Computed values

C10H8BF2N2 (space group #2)
functional: rVV10
wavenumber of the lowest-lying optical phonon at the Brillouin zone centre (negative if imaginary): 31.39 1/cm

B-Ta2O5, uniaxial [100] strain of -1.5%
functional: DFT-r2SCAN
conduction-band effective mass: 1.61 m₀

Sr2Li2TiSe5 (space group #12)
functional: optPBE-vdW
remark: doubtful: it includes the strain energy of another functional's geometry
formation energy per atom: -1.56 eV atom⁻¹

RuAl4Ni5 (space group #156)
functional: PET-OMat-S (machine-learned potential)
remark: without LO-TO splitting
highest Γ-point phonon frequency: 362 1/cm

YWN3 (space group #26)
functional: PET-MAD-S 1.6 (machine-learned potential)
formation energy per atom: -1.23 eV atom⁻¹

Nb5Se4 (space group #87)
functional: DFT-r2SCAN
lattice parameter a: 9.945 Å
lattice parameter c: 3.448 Å
D_calc: 7.600 g/cm^3
mean distance to the closest neighbouring atom: 2.639 Å
shortest Nb–neighbor distance in the first coordination shell: 2.612 Å
d_max from Nb to its first coordination shell: 2.885 Å
measured: a = 9.852 Å (298 K, powder X-ray diffraction)

HfFeAl5 (space group #123), (110)-plane biaxial strain: -3.6%
functional: DFT-r2SCAN
out-of-plane strain normal to (110): 2.939 %

C4H8N10O8 (space group #2), (010)-plane biaxial strain: +1.6%, cell clamped out of plane
functional: r²SCAN+D3(BJ)
calculated E_g (direct): 2.938 eV

IrCo4Ag (space group #156)
functional: MACE-MPA-0 (machine-learned potential)
volume: 12.9 Å3/atom

ScInO3 (space group #31)
functional: MACE-MPA-0+D3(BJ) (machine-learned potential)
shear modulus (VRH average): 52.83 GPa
VRH Young's modulus: 142.7 GPa
Poisson's ratio (Voigt–Reuss–Hill average): 0.350
polycrystalline P-wave velocity: 6.114 km/s
polycrystalline shear wave velocity: 2.937 km/s
θ_D from the mean sound velocity: 438.6 K

W2Mo2Ni (space group P1), +1.5% biaxial strain in the (001) plane
functional: DFT-HSE06
calculated bandgap energy: 0.00 eV

Cu3RuF7 (space group #8)
functional: DFT-PBEsol
mean distance between the Cu site and its first-shell neighbors: 2.414 Å

MgTaCu4 (space group #216), (001)-plane biaxial strain: -0.75%
functional: PET-MAD-S 1.6 (machine-learned potential)
volume: 13.4 Å3/atom

Mn6Ge2P (space group #189), spin-restricted
functional: PBEsol+SOC
DOS near E_F (about ±0.2 eV): 1.411 states/eV per atom
energy referenced to the solution from a ferromagnetic initial guess: 198.3 meV per Mn atom

Hf4CN (space group #109)
functional: MS0
calculated bandgap energy: 0.00 eV

CaMnSb2 (space group P4/nmm), +1.5% biaxial strain in the (001) plane
functional: Hartree-Fock
net magnetic moment μ: 0.00 μ_B/atom

cubic BaTiO3
functional: HISS
calculated E_g (direct): 4.039 eV
measured: band gap 3.41 eV (thermal gap from high-temperature equilibrium conductivity (above 600 C), conductivity minimum vs PO2)

Zn6S3Se2Te (space group R3m)
functional: AK13
calculated E_g (direct): 1.644 eV

Ba2Pt2Pd2P3 (space group I-4m2)
functional: DFT-PBEsol
C33: 190.9 GPa
C44: 47.63 GPa
Poisson's ratio (Voigt–Reuss–Hill average): 0.327
polycrystalline P-wave velocity: 4.390 km/s
polycrystalline shear wave velocity: 2.228 km/s
θ_D from the mean sound velocity: 275.4 K

Ra2LaOsO6 (space group #225), (001)-plane biaxial strain: +3%
functional: DFT-HSE06
calculated bandgap energy: 1.87 eV

SrRuFeO6 (space group #163), (0001)-plane biaxial strain: -3%
functional: mBEEF
net magnetic moment μ: 0.67 μ_B/atom

Nb5Te4 (space group #87), uniaxial [001] strain of +2%
functional: DFT-PBEsol
DOS near E_F (about ±0.2 eV): 0.610 states/eV per atom
uniaxial stress (tension positive): 2.074 GPa

BaAg2SiSe4 (space group #121)
functional: DFT-r2SCAN
formation energy per atom: -0.93 eV atom⁻¹

LiYbSe2 (space group #166), in the unit cell of LiYbS2
functional: DFT-r2SCAN
conduction-band effective mass: 0.34 m₀